Q: What does MS-PBEl give for hexagonal MgNi5 (P-62m)?
A: The net magnetization is 0.40 μB/atom.

Task: estimate the LDA result for tetragonal MnCu3Te4 (P-42m) (lattice fixed to that of MnFe3Te4).
Answer: net magnetization 0.27 μB/atom

Q: What does r2SCAN give for orthorhombic UIrSi (Pnma) (+1% isotropic strain within the (001) plane)?
A: The net magnetization is 0.62 μB/atom.

Q: What does HSEsol give for monoclinic Gd2AgPtAl8Ge4 (C2/m)?
A: The net magnetization is 0.89 μB/atom.

Task: estimate the TM result for hcp Co (-2.4% [1-100] uniaxial strain, lateral dimensions fixed).
Answer: net magnetization 1.59 μB/atom
Measurements on unstrained Co (P63/mmc) find a saturation moment per atom of 1.72 μB (extrapolated to 0 K).

Task: estimate the r2SCAN result for monoclinic MoTlOCl4 (C2) (+3% [001] uniaxial strain, lateral dimensions fixed).
Answer: net magnetization 0.14 μB/atom

Task: estimate the r2SCAN result for trigonal Ba3CaRh2O8 (P-3m1).
Answer: net magnetization 0.14 μB/atom

Q: What does HSE06 give for Ta4ReWMnFe (Pmm2)?
A: The net magnetization is 0.25 μB/atom.

Q: What does HSE06+D3(BJ) give for 1T-VSe2 (under 0.5 GPa)?
A: The net magnetization is 0.34 μB/atom.

Q: What does PBE give for monoclinic Sc2CoSi2 (C2/m)?
A: The net magnetization is 0.00 μB/atom.

Q: What does MS2 give for monoclinic Mg2Mn2S3Se (Cm) (+3% [001] uniaxial strain, lateral dimensions fixed)?
A: The net magnetization is 0.00 μB/atom.

Q: What does PBEsol give for trigonal Mn2N (P-31m) (120° spin structure)?
A: The net magnetization is 0.00 μB/atom.

Task: estimate the r2SCAN result for rhombohedral Mn2Fe3Pt3 (R3m) (under 6 GPa).
Answer: net magnetization 0.00 μB/atom

Task: estimate the r2SCAN result for Ta4RhFe3 (P4/mmm).
Answer: net magnetization 0.52 μB/atom

Q: What does r2SCAN give for tetragonal Ca2Cr2O5 (P4/mmm) (lattice fixed to that of Ca2Ti2O5)?
A: The net magnetization is 0.67 μB/atom.

Task: estimate the TASK result for cubic NpH2 (Fm-3m) (+2.4% isotropic strain within the (001) plane) (remark: not the ground state).
Answer: net magnetization 1.50 μB/atom

Q: What does PBEsol give for tetragonal HfZrTi2Cr2Ru2 (P-4m2)?
A: The net magnetization is 0.35 μB/atom.

Q: What does TASK give for trigonal Co6CAs2 (P-31m) (under 10 GPa)?
A: The net magnetization is 0.79 μB/atom.

Q: What does MS0 give for rhombohedral Ti3Nb3Pb2 (R32)?
A: The net magnetization is 0.23 μB/atom.

Q: What does r2SCAN give for Fe3Pt2PdNi6 (Pmm2) (at 7.5 GPa)?
A: The net magnetization is 1.26 μB/atom.

Task: estimate the PBEsol result for Mg4CrSTe4 (I-4).
Answer: net magnetization 0.40 μB/atom

Q: What does PBEsol give for rhombohedral Mn6Te5S (R3) (+1.6% [11-20] uniaxial strain, lateral dimensions fixed)?
A: The net magnetization is 0.00 μB/atom.

Task: estimate the HISS result for tetragonal UAsTe (P4/nmm) (+4.5% isotropic strain within the (001) plane) (remark: doubtful: the run may have ended in a false, metastable or unconverged electronic or spin state).
Answer: net magnetization 0.72 μB/atom
In experiments on unstrained UAsTe (I4/mmm), the saturation moment per atom is 0.43 μB (magnetization).

Q: What does r2SCAN+D3(BJ) give for monoclinic VTiNbS6 (Cm) (uniaxially strained by -0.75% along [010])?
A: The net magnetization is 0.23 μB/atom.

Task: estimate the r2SCAN result for orthorhombic IrCo2Cu2Al (Imm2).
Answer: net magnetization 0.66 μB/atom

Q: What does PBEsol give for UMo4Al8 (I4/mmm)?
A: The net magnetization is 0.11 μB/atom.

Task: estimate the PBEsol result for cubic Fe13Ge3 (Pm-3m) (+1.5% isotropic strain within the (001) plane).
Answer: net magnetization 1.58 μB/atom

Task: estimate the mBEEF result for tetragonal Na3NiO2 (P42/mnm).
Answer: net magnetization 0.17 μB/atom

Q: What does HSEsol give for tetragonal SrFe2ZrO6 (P4/mmm)?
A: The net magnetization is 0.43 μB/atom.

Task: estimate the LDA result for V2Co (P-3m1).
Answer: net magnetization 0.28 μB/atom

Q: What does MS-B86bl give for tetragonal Ta4Fe5Ge (P4/mmm)?
A: The net magnetization is 0.43 μB/atom.

Task: estimate the PBEsol+SOC result for 1T-Li2NiO2 (all spins aligned parallel).
Answer: net magnetization 0.40 μB/atom